## BaPdAs2 (space group Cmcm)
PBEsol+DMFT results
maximum long-time d-shell magnetic moment in the paramagnetic phase: 0.018 μB
highest instantaneous on-site magnetic moment of the d electrons: 0.753 μB
m*/m_band: 1.013

## RaMgPH (space group P3m1), (0001) biaxial strain, ε = +0.5%
rVV10+SOC results
E_strained − E_unstrained: 0.411 meV per atom
direction-averaged in-plane stress σ_ip (positive for tension): 0.537 GPa

## Ti3S2Se4 (space group P-3m1)
LDA (VWN) results
DOS within ~0.2 eV of E_F: 0.307 states/eV per atom

## beta-HfMo2O8 (space group C2/c)
DD-r2SCANH+SOC results
calculated lowest direct bandgap: 5.416 eV

## HfCuSn (space group P63mc)
PBEsol results
DOS within ~0.2 eV of E_F: 0.381 states/eV per atom

## InAl3As4 (space group P3m1)
rev-vdW-DF2 results
formation energy per atom: -0.39 eV/atom

## Sc2AsO (space group R-3m)
LAK results
DOS within ~0.2 eV of E_F: 0.418 states/eV per atom
mean magnitude of the group velocity on the Fermi surface: 4.543 10⁵ m/s

## NbW2AlN4 (space group P3m1)
PET-OMat-S (machine-learned potential) results
remark: doubtful: the cell is unstable against strain in DFT
isotropic shear modulus μ (Hill approximation): 34.38 GPa
modulus of elasticity (Hill average): 98.37 GPa
C11: 285.2 GPa
C12: 187.4 GPa
C13: 185.2 GPa
C33: 512.4 GPa

## AuInSe2 (space group R-3m)
optB88-vdW results
remark: doubtful: it includes the strain energy of another functional's geometry
formation energy per atom: -0.27 eV/atom

## VSn2Se6 (space group R-3)
rVV10 results
remark: not the ground state; doubtful; without LO-TO splitting
ω_max(Γ): 207 1/cm

## Mg3Pt2In (space group P4/mmm)
PBEsol results
wavenumber of the lowest-lying optical phonon at the Brillouin zone centre (negative if imaginary): 52.24 1/cm

## TaGe2 (space group Fddd)
optB88-vdW results
V/N: 17.1 Å³ per atom
experiment: TaGe2 (P6222): volume = 15.79 Å³/atom (diffraction)